Calculated properties

Crystal & Space group & System & Method & Remark & Result & observed \\
\hline
rock-salt ScSe & - & +0.75% strain applied along the [110] axis & DFT-PBEsol & - & volume 19.7 Å³ per atom & unstrained ScSe (Fm-3m): volume = 20.09 Å³/atom (diffraction) \\
rock-salt SrS & - & (001) biaxial strain, ε = +0.75% & SevenNet-0 (machine-learned potential) & - & energy relative to the unstrained cell 1.064 meV/atom; mean in-plane stress, positive in tension 0.799 GPa & - \\
C16 Zr$_{2}$Fe & - & - & DFT-PBEsol & without LO-TO splitting & top optical phonon 254 cm⁻¹ & - \\
C15 LaPt$_{2}$ & Fd$\bar{3}$m & - & DFT-PBEsol & - & volume 19.4 Å³ per atom & volume = 19.58 Å³/atom (diffraction) \\
ε-ZrH$_{2}$ & - & - & DFT (r2SCAN) & - & resistivity times mean free path, ρλ (in the basal plane) 19.85 10⁻¹⁶ Ω m²; resistivity times mean free path, ρλ (along c) 18.49 10⁻¹⁶ Ω m² & - \\
zinc-blende BeTe & - & - & DFT-PBEsol & - & volume 22.1 Å³ per atom & - \\
C3 Nb2 Zr1 & P$\bar{3}$m1 & - & PET-MAD-S 1.6 (machine-learned potential) & - & energy of formation -0.83 eV per atom & - \\
Ba4 O1 S3 & Pm$\bar{3}$m & - & DFT (LDA) & - & energy of formation -2.22 eV per atom & - \\
Ga-I & - & - & DFT (r2SCAN) & - & resistivity at 300 K 14.2 μΩ cm & resistivity = 14.1 μΩ cm (printed as conductivity) \\
Mo2 Pt1 Rh1 & P4mm & - & DFT-PBE & - & volume 15.3 Å³ per atom & - \\
ordered Ga$_{0.5}$Al$_{0.5}$As & P3m1 & +2.4% strain applied along the [0001] axis & PBE0 & - & calculated smallest direct gap 2.122 eV & - \\
Li2O & Fm-3m & +1% biaxial strain in the (001) plane & DFT-PBEsol & - & density 2.026 g/cm³; mean distance to the nearest neighbour 1.996 Å; shortest distance from Li to its first shell of neighbours 1.996 Å; longest distance from Li to its first shell of neighbours 1.996 Å; strain normal to the (001) plane -0.193 % & unstrained Li2O (Fm-3m): density = 2.013 g/cm³ (given as specific gravity) \\